| crystal | space group | case | functional | average volume per atom [A^3/atom] | observed |
|---|---|---|---|---|---|
| antiperovskite Sc3InN | Pm-3m | at 3 GPa | hybrid DFT (HSE06) | 17.2 | Sc3InN (Pm-3m) at ambient pressure: volume 17.60 Å³/atom (diffraction) |
| SnTiSe4 | P-42c | at 3 GPa | PET-OMat-S (machine-learned potential) | 27.1 | - |
| 87R-SiC | R3m | +0.75% strain applied along the [1-100] axis | hybrid DFT (HSE06) | 10.3 | unstrained SiC (R3m): volume 10.35 Å³/atom (diffraction) |
| AuCu2Al | P4/mmm | - | EAM (force field) | 14.5 | - |
| HfTaNbWC4 | Cm | - | PET-OMat-S (machine-learned potential) | 11.4 | - |
| TaNb6 | I4/mmm | - | r²SCAN+SOC | 18.0 | - |
| Cu2SrSnSe4 | I-42m | at 2 GPa | MS1 | 24.0 | - |
| Ge4SSeTe2 | R3m | ordered R3m structure with 10% unlike-atom pairs | DFT (PBEsol) | 23.3 | - |
| WReS2Te2 | Cm | at 2 GPa | r²SCAN+D3(BJ) | 20.7 | - |
| Ir2CuAl | P4/mmm | - | vdW-DF-C09 | 13.1 | - |
| Rb2Si3Te5 | C2/m | - | hybrid DFT (HSE06) | 35.3 | - |
| CoPtIr2Si4 | Pm | - | DFT (LDA) | 13.4 | - |